First-principles data

Within GGA-PBEsol, VIr in P4/mmm (at the lattice parameters of VNi) (remark: without LO-TO splitting) is found to have an ω_max(Γ) of 359 1/cm.
Within PET-OMat-S (machine-learned potential), Na3VO4 in P-43m is found to have a wavenumber of the lowest-lying optical phonon at the Brillouin zone centre (negative if imaginary) of 141.8 1/cm, a κl,avg (300 K) of 5.993 W/m-K and an isotopically pure lattice thermal conductivity κ_pure at 300 K, averaged over x, y and z of 6.004 W/m-K.
Within GGA-PBEsol, Ti3Sn in P4/mmm is found to have a cell volume per atom of 17.4 A^3/atom.
In the lab, MgCu2SiSe4 (Pmn21) shows a volume of 21.98 Å³/atom (293 K, diffraction). Within r2SCAN+D3(BJ)-ATM, MgCu2SiSe4 in Pmn21 is found to have a cell volume per atom of 21.7 A^3/atom.
Ga2AlAs3 in C222 was studied in GGA-PBEsol, where its formation energy from the elements equals -0.35 eV/atom.
Within r2SCAN+D3(BJ), Mg2Al2S2Se3 in P-3m1 ([1-100] axis strained uniaxially by -4.5%) is found to have a cell volume per atom of 21.3 A^3/atom.
Within vdW-DF3-opt1, CaMg3Se4 in Cm (-1.2% uniaxial strain along [010]) is found to have a theoretical direct gap Eg,dir of 2.515 eV.
LuB2C2 in P4/mbm was studied in GGA-PBEsol, where its formation energy from the elements equals -0.44 eV/atom.
Cd2BiSbO6 in R-3 was studied in HSE06+BSE, where its n_BSE(589 nm) equals 2.453.
In2AlPSb2 in Imm2 was studied in LAK, where its theoretical E_gap equals 0.72 eV.
Li3Ti3Ir3SnSi2 in Imm2 (ε_biax = +2.25% in the (100) plane) was studied in r2SCAN+D3(BJ)-ATM+SOC, where its energy relative to the unstrained structure equals 14.77 meV/atom and its average in-plane normal stress (+ tensile, − compressive) equals 7.273 GPa.
Within PET-OMat-S (machine-learned potential), Cu2ZrSe3 in C2/m is found to have a wavenumber of the lowest-lying optical phonon at the Brillouin zone centre (negative if imaginary) of 32.68 1/cm, a κl,avg (300 K) of 0.878 W/m-K and an isotopically pure lattice thermal conductivity κ_pure at 300 K, averaged over x, y and z of 0.880 W/m-K.